First-principles data

cubic ZnTe / r2SCAN+rVV10 / volume 28 Å³/atom [experiment: volume 28.22 Å³/atom (diffraction)]
C14 ZrAl2 / r2SCAN meta-GGA / volume 18 Å³/atom
ReAlSi (rhenium aluminum silicide) in Fdd2 / r2SCAN meta-GGA / volume 13 Å³/atom
Na2Li2Ag2S3 (sodium lithium silver sulfide) in Cmcm / GGA-PBE / volume 21 Å³/atom
AcCuNb2O7 (actinium copper niobium oxide) in Amm2 / r2SCAN meta-GGA / volume 15 Å³/atom
Cs2MgBr4 in P21/m / r2SCAN meta-GGA / volume 41 Å³/atom
intermetallic La3Pt2Sn3 in Cmcm / GGA-PBE / volume 26 Å³/atom
Na3Li5Fe4O12 (sodium lithium iron oxide) in C2 / r2SCAN+U / volume 9 Å³/atom
CsLiHg2Br6 in P32 / r2SCAN+rVV10 / volume 32 Å³/atom
MgPd2Zn in I4/mmm / r2SCAN meta-GGA / volume 15 Å³/atom
Os6GaB3 (osmium gallium boride) in P-6m2 / r2SCAN meta-GGA / volume 12 Å³/atom
Ra3AsI3 in I4_132 / r2SCAN+rVV10 / volume 50 Å³/atom
Mn2F5 (manganese fluoride) in Cmmm / r2SCAN+U / volume 15 Å³/atom
AgSeS2 in C2, treated as non-magnetic / GGA-PBE / volume 26 Å³/atom
CsCuSe4 in P21 / r2SCAN meta-GGA / volume 31 Å³/atom
intermetallic Mg2FeCo3 in P6_3/mmc / GGA-PBE / volume 13 Å³/atom